r²SCAN+rVV10 gives the (11-20) NiGeO3 surface [R-3] (slab thickness = 9.9 Å) an electron affinity of 5.23 eV.
GGA-PBEsol predicts that the (11-20) intermetallic Ca5Mg surface [P-6m2] (slab thickness = 7.6 Å) (remark: doubtful) has a density of states within about 0.2 eV of the Fermi level of 1.199 states/eV per atom.
SevenNet-0 (machine-learned potential) predicts that intermetallic CoCu3Al [I4mm] (remark: doubtful: it relaxed to a cell whose proportions differ from the given one's by over 8%) has a shear modulus (Hill average) of 42.84 GPa, a Young's modulus (Hill average) of 117.2 GPa, an elastic constant C11 of 208.7 GPa, an elastic constant C12 of 102.7 GPa, an elastic constant C13 of 134.7 GPa and an elastic constant C33 of 170.8 GPa.
HSE predicts that a (110)-oriented film of intermetallic RuPtNi2Al2 (~8 Å thick, outermost Al replaced by Ge) has a computed band gap of 0.00 eV.
HSE gives V4InC2As [P-6m2] a density of states within about 0.2 eV of the Fermi level of 0.455 states/eV per atom.
SevenNet-l3i5 (machine-learned potential) predicts that silver gold indium antimonide (AgAu5In4Sb4) [P-1] has an energy of formation of -0.15 eV/atom.
MEAM (force field) gives intermetallic Cr2Fe [Fmmm] a lowest optical phonon at the zone centre (negative if imaginary) of 112.3 cm⁻¹.
GGA-PBEsol predicts that gallium-site chromium (CrGa) in MAX-phase Ti2GaN (substituted fraction x = 1/8) has a density of states within about 0.4 eV of the Fermi level of 0.474 states/eV per atom, a spin polarisation near the Fermi level of -6.20 %, a net spin moment of the cell of 2.678 μB and a largest spin moment on one atom of 2.876 μB.
GGA-PBEsol predicts that karrooite (magnesium dititanate) has a lattice constant a of 3.724 Å, a lattice constant b of 9.712 Å and a lattice constant c of 9.994 Å. In experiments on it, a = 3.745, b = 9.728, c = 9.99 Å (diffraction, on the paper's own axes).
MACE-MPA-0 (machine-learned potential) predicts that the (110) surface of Zr2NbBi [P4/mmm] (15.5 Å film) has a surface energy of 1.15 J/m2.
mBJ gives aluminum-site silicon (SiAl) (site 1 of 2) in indium aluminum nitride (In2AlN3) [Cm] (x_Si = 25%) a computed widest gap near the Fermi level of 1.290 eV and a computed gap between filled and empty levels of 0.000 eV.
r²SCANh predicts that silver tricyanomethanide [Ima2] has a computed widest gap near the Fermi level of 4.447 eV and a computed gap between filled and empty levels of 4.447 eV.